With HSE06 hybrid DFT, we obtain for spinel CrLiGeO4 [Imma, No. 74] (temperature: 300) (remark: without scattering by spins) a HSE06 BTE lattice thermal conductivity κL in the best-conducting direction at 300 K of 29.54 W/(m·K), an isotropic average of κl at 300 K in the absence of isotopic disorder (HSE06 Boltzmann transport calculation) of 27.69 W/(m·K), a HSE06 lattice thermal conductivity in the a direction at 300 K from the phonon BTE of 29.54 W/(m·K), a lattice contribution to the thermal conductivity along b at 300 K (Boltzmann transport, HSE06 hybrid functional) of 23.74 W/(m·K) and a lattice thermal cond. κ_latt ∥ c (T = 300 K, HSE06, Boltzmann eq.) of 27.56 W/(m·K).
With r²SCAN with the coupling to phonons, we obtain for Al8Ag [I4/mmm, No. 139] a Sommerfeld constant from r2SCAN with any spin-orbit coupling correction included of 9.46 mJ/(mol K²).
With r2SCAN meta-GGA, we obtain for TaCrO4 [I41md, No. 109] an incompressibility of 234 GPa. When TaCrO4 (alloy, P42/mnm) is measured, the bulk modulus is 181 GPa.
With r²SCAN+rVV10, we obtain for NiZr2As2 [P63/mmc, No. 194] an ωp,a of 2.34 eV, an unscreened plasma frequency along b of 2.34 eV, a plasma frequency along the c axis of 2.39 eV and a largest principal value of the plasma frequency tensor of 2.39 eV.
Calculations on a (01-15)-oriented Hf4AgN3 surface [R-3m, No. 166] with r2SCAN meta-GGA yield a surface energy of 1.84 J m⁻².
With r2SCAN meta-GGA, we obtain for a (111)-oriented Nb2TaB2 surface [P4/mbm, No. 127] a surface energy of 3.32 J m⁻².
Calculations on a (010)-oriented CuPdHf4 surface [Cmmm, No. 65] with DFT (PBEsol) yield a WF of 4.47 eV.
Calculations on GaIr2NaAs [P4/nmm, No. 129] with r2SCAN meta-GGA yield a density of 10.58 g/cc, an energy relative to competing phases of 55 meV atom⁻¹, a cohesive energy of 4.59 eV atom⁻¹ and a D(EF) of 0.34 per eV per atom.
Calculations on Hf2GeC [P63/mmc] with the Boltzmann equation for a metal (r²SCAN, scaled by Ziman's formula, with PBEsol's spin-orbit correction) yield a phonon-limited electrical resistivity at 77 K from the Ziman formula of 5.46 micro-ohm cm.
With r2SCAN meta-GGA, we obtain for MgCdTe2 [P-4m2] a phonon thermal conductivity κph in the direction where it is highest, from the Boltzmann equation with r2SCAN at 300 K of 6.21 W/(m·K) and a lattice thermal conductivity enhancement on isotopic purification at 300 K (r2SCAN) of 2.4 %.
With r2SCAN meta-GGA, we obtain for FeTaGe [Pnma, No. 62] an Ep,mid/Ep,max of the three principal plasma energies of 0.96, an α_sol (flat surface) of 45 %, a daylight transmittance at a film thickness of 200 nm of 0.00 %, a −ε′/ε″ (555 nm) of 0.00, a power reflection coefficient at 555 nm of 49 % and an absolute reflectance anisotropy between polarizations at 555 nm of 1 points.
Calculations on Ba2PCl [R-3m, No. 166] with PBEsol, with the gap widened to HSE06's yield an ε∞ (scissor-corrected to the HSE06 gap) of 5.0 and an ε_static (Eg widened to the HSE06 value) of 18.8.
With HSE06 hybrid DFT, we obtain for Y2O4 [C2/m, No. 12] a calculated min. direct gap of 5.91 eV and a calculated energy gap including spin-orbit interaction of 5.74 eV.
With r²SCAN+rVV10, we obtain for GaMg2AgSe4 [I-42m, No. 121] a heat of formation of -0.98 eV atom⁻¹.
Calculations on Mo2W5Ta5 [P4/mmm, No. 123] with phonons alone in r²SCAN, at 300 K yield an electron MFP at 300 K from r²SCAN of 19.6 nm.
Calculations on moganite (SiO2) [C2/c] with r2SCAN meta-GGA yield an a-axis lattice thermal conductivity at 300 K (r2SCAN, phonon BTE) of 7.33 W/(m·K), a lattice thermal cond. κ_latt ∥ b (T = 300 K, r2SCAN, Boltzmann eq.) of 3.57 W/(m·K), a c-axis lattice thermal conductivity at 300 K from the Boltzmann transport equation with r2SCAN of 6.49 W/(m·K), a r2SCAN BTE mean free path Λ50 at 50% thermal conductivity accumulation at 300 K of 9.0 nm, an isotopically pure average lattice thermal conductivity at 300 K (r2SCAN, BTE) of 5.88 W/(m·K) and a 4-phonon to total scattering rate ratio for heat-carrying modes (phonon BTE, r2SCAN, 300 K) of 24.4 %. In experiments on SiO2 (low quartz, P3121), the thermal conductivity is 10 W/(m K) (single crystal, along c, 298 K). In experiments on SiO2 (α-quartz, P3121), the thermal conductivity is 6.2 W/(m K) (single crystal, in the basal plane, 293 K).
Calculations on MnRhBe2 [Fm-3m] with r2SCAN meta-GGA yield a density of 6.92 g/cc, an energy relative to competing phases of 4 meV atom⁻¹, a cohesive energy of 4.56 eV atom⁻¹ and a D(EF) of 0.25 per eV per atom.
With r2SCAN meta-GGA, we obtain for Pd2LuSi [Pnma, No. 62] a root mean square Fermi velocity of 3.92 10⁵ m/s, an ωp,a of 2.32 eV, an unscreened plasma frequency along b of 3.31 eV and a plasma frequency along the c axis of 2.20 eV.
Calculations on Ta2PrCsO7 [P4/mmm, No. 123] with r2SCAN meta-GGA yield a volume of 15.7 Å³/atom.
With r²SCAN+rVV10, we obtain for Sn4LiS8 [R-3m, No. 166] a volume of 22.4 Å³/atom.
Calculations on baddeleyite-type NbON [P21/c] with r2SCAN meta-GGA yield a shear modulus G of 124 GPa and a Young modulus of 321 GPa.
Calculations on MnB [Cmcm] with G₀W₀@PBEsol yield a τe at 2 eV (G₀W₀, PBEsol starting point) of 3.3 fs, a hot-electron inelastic scattering length at 2 eV by G0W0 starting from PBEsol of 1.0 nm, a hot-electron inelastic scattering length at 5 eV by G0W0 starting from PBEsol of 0.5 nm, a PBEsol+G0W0 quasiparticle lifetime of holes 2 eV below the Fermi level of 3.5 fs, an inelastic mean free path λh for holes at 2 eV from one-shot GW with a PBEsol starting point of 0.9 nm and a majority-to-minority electron IMFP ratio λ↑/λ↓ at 2 eV from G₀W₀ with a PBEsol starting point of 3.8.
With r2SCAN meta-GGA, we obtain for InPdLi2 [F-43m, No. 216] a photon-energy span of the hyperbolic band of 0.00 eV, a chroma of 24, a CIELAB lightness of 92, a redness (a*) of -4, a b* of 24 and a lowest of the three principal plasma energies of 7.39 eV.
With phonons at Γ and the response to a field (r²SCAN), we obtain for Ta2Pd3Se8 [Pbam] a DC dielectric constant specified in the AMSET settings of 13.7 and a polar phonon effective energy ħω_eff of 15 meV.
Calculations on a (10-10)-oriented alpha-Si3N4 surface [P31c, No. 159] with r²SCAN+rVV10 yield a surface energy of 3.20 J m⁻². In the lab, Si3N4 (phase not stated) shows a mean surface energy of 1.8 J/m² (clean powder).
With r2SCAN meta-GGA, we obtain for Al2BeSiN4 [Pc, No. 7] a shear modulus G of 151 GPa and a Young modulus of 370 GPa.
Calculations on a (10-14)-oriented CaGeB2O6 surface [R-3, No. 148] with r2SCAN meta-GGA yield an E_vac − E_VBM of 6.93 eV.
With r2SCAN meta-GGA, we obtain for Ti2GeO6 [P-31m, No. 162] an incompressibility of 248 GPa.
Calculations on CrGeSe3 [R-3, No. 148] with r²SCAN+rVV10 (remark: the magnetic order is undecided) yield a largest atomic magnetic moment of 2.96 μ_B, a net magnetization of 0.31 T and an energy advantage of parallel spin alignment over the best alternative arrangement of 3 meV per magnetic atom.
Calculations on Ag2PdCs2 [Immm, No. 71] with r2SCAN meta-GGA yield an intrinsic resistivity at 300 K of 37.4 micro-ohm cm.
With DFT-LDA, we obtain for V3B2 [P4/mbm, No. 127] a TDDFT reflectance at 58.4 nm of 33.3 %, a TDDFT reflectance at 30.4 nm of 0.47 %, a TDDFT absorption depth at 58.4 nm of 7.2 nm and a TDDFT absorption depth at 30.4 nm of 17.7 nm.
With r2SCAN meta-GGA, we obtain for the (100) surface of A15 V3Sb [Pm-3n] a surface energy of 2.23 J m⁻².